Computed values

formula, symmetry, system, theory, remark, work function [eV], lab value
MoN, P6₃/mmc, "(11-20)-oriented surface, 7.2 Å thick", AM05, -, 3.93, MoN (phase not stated): work function 5.33 eV (capacitor top electrode material)
NbMo, -, "(100) film, about 8 Å thick, with W for the outermost Mo", WC, -, 3.40, -
C40 NbSi₂, -, "(0001)-oriented surface, 8.8 Å thick", DFT-LDA, -, 4.25, NbSi2 (P6222): work function 4.18 eV (298 K)
Hf2TiN3, Immm, "(001) surface, 14.0 Å film", DFT (PBEsol), -, 3.54, -
Heusler LuCu₂In, -, "(110)-oriented surface, 4.6 Å thick", PBE+D3(BJ), -, 3.55, -
ordered NiGe₀.₅Si₀.₅, Pmn2₁, "(010)-oriented surface, 15.7 Å thick", DFT-LDA, -, 4.64, -
Nb₂CN, R-3m, "(10-10)-oriented surface, 4.5 Å thick", DFT (PBE), -, 4.25, -
orthorhombic InS, -, "(010)-oriented surface, 10.7 Å thick", DFT (PBE), -, 4.29, -
B2 TiRu, Pm-3m, "(110)-oriented surface, 6.5 Å thick", DFT-LDA, -, 4.85, -
rock-salt YSb, Fm-3m, "(001) surface, 18.6 Å film", DFT (PBE), -, 4.17, -
Pd, Fm-3m, "(001) surface, 7.8 Å film", r2SCAN+SOC, -, 5.06, Pd (Fm-3m): work function 4.98 eV (average value)
CdAl₄, R-3m, "(10-11)-oriented surface, 7.5 Å thick", DFT (PBE), -, 4.07, -
L11 CoPt, -, "(11-20)-oriented surface, 6.7 Å thick", DFT (PBEsol), -, 4.89, -
Zr₃MoN₄, P-6m2, "(11-20)-oriented surface, 7.8 Å thick", r2SCAN meta-GGA, -, 3.71, -
Mn2CoNi, P4/mmm, "(110) surface, 4.0 Å film", PW91, -, 4.41, -
Fe, Fm-3m, "(001)-oriented surface, 13.6 Å thick", r2SCAN+rVV10, doubtful, 5.06, Fe (Im-3m): work function 4.67 eV ((001) face)